| Crystal | Space group | Method | Atomic volume [A^3/atom] | lab value |
|---|---|---|---|---|
| bixbyite scandium(III) oxide | - | HSE06 | 11.8 | volume = 11.80 Å³/atom (diffraction) |
| NaI | Fm-3m | r2SCAN | 33.7 | volume = 33.90 Å³/atom (diffraction) |
| LuIr2 | Fd-3m | BEEF-vdW | 17.9 | volume = 17.25 Å³/atom (diffraction) |
| α-tin(II) selenide | - | vdW-DF2 | 33.2 | SnSe (Fm-3m): volume = 27.27 Å³/atom (diffraction) |